Simulation summary

Experimentally, unstrained CuI (γ, F-43m) has a hole mass of 1.4 m_e. Within DFT (LDA), γ-CuI (space group F-43m) (-0.75% biaxial strain in the (111) plane) is found to have a hole effective mass (harmonic mean over directions) of 0.367 m_e.

As measured, unstrained CSi (24-layer polytype, R3m) has a volume of 10.37 Å³/atom (diffraction). Within SevenNet-l3i5 (machine-learned potential), CSi (space group R-3m, no. 166) (-0.8% uniaxial strain along [11-20]) is found to have a cell volume per atom of 11 A^3/atom.

Within AM05, Al2AsP (space group R3m, no. 160) (+1.5% biaxial strain in the (11-20) plane) is found to have a calculated direct band gap of 2.034 eV.

Within DFT-PBEsol, Ba2BiPbS6 (space group C2/m, no. 12) is found to have a wavenumber of the lowest-lying optical phonon at the Brillouin zone centre (negative if imaginary) of -69.31 cm⁻¹.

Within PET-OMAD-S (machine-learned potential), a sheet of InGaSe2 (+0.8% uniaxial strain along a shortest lattice vector) is found to have an E(ε) − E(0) of 0.290 meV/atom and an in-plane uniaxial stress (+ tensile, − compressive) of 0.383 N/m.

HInO2 (space group Pmn21, no. 31) (-3.6% biaxial strain in the (001) plane) was studied in DFT-PBE (remark: without LO-TO splitting), where its highest-frequency Γ mode without LO–TO splitting equals 2084 cm⁻¹.

Within LAK, NbO6Pb2Sn (space group P4/mmm, no. 123) is found to have a DOS near EF (about ±0.2 eV) of 0.364 states/eV per atom.

HfMoN2 (space group P-6m2) was studied in DFT-PBEsol, where its DOS near EF (about ±0.2 eV) equals 0.612 states/eV per atom.

YBiV2O8 (space group I-4) was studied in RPBE, where its me* equals 2.35 m_e.

Al4N3P (space group P-43m, no. 215) was studied in DFT-PBEsol, where its VRH shear modulus G equals 82.04 GPa, its modulus of elasticity (Hill average) equals 209.3 GPa, its elastic constant C11 equals 223.9 GPa, its elastic constant C12 equals 121.0 GPa, its elastic constant C44 equals 112.1 GPa and its ν (Hill average) equals 0.275.

Within DFT-HSE06, In2N2S2Zr (space group P-6m2, no. 187) is found to have a calculated direct band gap of 0.176 eV.

AgSn (space group P-6m2) was studied in DFT-PBEsol, where its ΔHf equals 0.1 eV/atom.

LaZn2B (space group P6222) was studied in SevenNet-l3i5 (machine-learned potential), where its VRH shear modulus G equals 7.23 GPa, its modulus of elasticity (Hill average) equals 20.93 GPa, its elastic constant C11 equals 90.42 GPa, its elastic constant C12 equals 87.16 GPa, its elastic constant C13 equals 37.57 GPa and its elastic constant C33 equals 103.4 GPa.

In experiments on unstrained CrCuS2 (R3m), the volume is 16.35 Å³/atom (diffraction). CrCuS2 (space group R3m, no. 160) (+2% biaxial strain in the (0001) plane) was studied in DFT-PBEsol, where its cell volume per atom equals 16 A^3/atom.

Within PBE+D3(BJ), Se4TiZr (space group P2/m, no. 10) (+1.5% biaxial strain in the (100) plane) (remark: doubtful) is found to have a DOS near EF (about ±0.2 eV) of 0.196 states/eV per atom.

Within rigid-ion Morse (force field), Mg3O8Zn5 (space group Cm, no. 8) (-2.25% biaxial strain in the (100) plane, other dimensions held) is found to have an E(ε) − E(0) of 12.94 meV/atom and an average in-plane normal stress (+ tensile, − compressive) of -8.231 GPa.

Ba4O12SnZr3 (space group P4/mmm, no. 123) (-2% biaxial strain in the (001) plane) was studied in vdW-DF-cx, where its hole effective mass (harmonic mean over directions) equals 1.576 m_e.

Al3N2P (space group Amm2, no. 38) was studied in PBE+D3(BJ), where its me* equals 0.19 m_e.

A sheet of AlAs2B was studied in HSE06@PBE, where its calculated direct band gap equals 2.200 eV.

As2HgNa4 (space group R-3m, no. 166) was studied in PET-OMat-S (machine-learned potential), where its ΔHf equals -0.4 eV/atom.

HfO6Zr2 (space group C2, no. 5) (+1.2% uniaxial strain along [100]) was studied in PBE0@PBE (remark: doubtful: the pseudopotential, basis or grid may have caused an error), where its calculated Eg equals 6.9 eV.

Within DFT-PBEsol, GaO3Sc (space group Pm-3m, no. 221) is found to have a bulk modulus B of 201 GPa.

When LiTaO3 (R3c) is measured, the volume is 10.57 Å³/atom (293 K, diffraction). LiTaO3 (space group Cmcm) was studied in DFT-r2SCAN, where its cell volume per atom equals 14 A^3/atom.

Measurements on unstrained AsGa (F-43m) find a volume of 22.59 Å³/atom (diffraction). wurtzite AsGa (space group P63mc, no. 186) (+2.4% uniaxial strain along [0001]) was studied in MS2, where its cell volume per atom equals 23 A^3/atom.

Within rev-vdW-DF2, Mo3S3Te5W (space group Pm, no. 6) (-0.8% biaxial strain in the (001) plane) is found to have a calculated direct band gap of 0.945 eV.

AlF6K2Na (space group Fm-3m, no. 225) (+1.5% biaxial strain in the (111) plane) was studied in HSE06@PBE, where its calculated Eg equals 8.9 eV.

Within DFT-PBE, CoFe6 (space group C2/m, no. 12) (-0.8% biaxial strain in the (001) plane) is found to have a cell length a of 16.20 Å, a b-axis length of 3.987 Å, a cell parameter along the c axis of 2.480 Å, a D_calc of 8.207 g cm⁻³, a nearest-neighbor distance averaged over all atoms of 2.440 Å and a minimum distance from Fe to its nearest neighbors of 2.439 Å.

Pb3Zn3S5Se (space group P3m1) (on the lattice of Hg3Zn3S5Se) was studied in DFT-PBEsol, where its hole effective mass (harmonic mean over directions) equals 0.836 m_e.

Within DFT-PBEsol, CaCu5-type Co5La (at 3 GPa) is found to have a ΔV/V0 of -1.929 %.

HgSeTeZn (space group Pmm2, no. 25) (+1% biaxial strain in the (100) plane) was studied in SevenNet-0 (machine-learned potential), where its cell volume per atom equals 30 A^3/atom.

YGaN2 (space group P4/mmm) (at 3 GPa) was studied in DFT-PBE, where its elastic constant C44 equals 103.2 GPa.

As measured, Fe0.5Ni0.5 (alloy, Fm-3m) has a saturation moment per atom of 1.69 μB (experimental value quoted from Swartzendruber et al.). Within DFT (LDA), FeNi (space group Pm-3m, no. 221) is found to have a net magnetic moment μ of 1.7 Bohr magnetons per atom.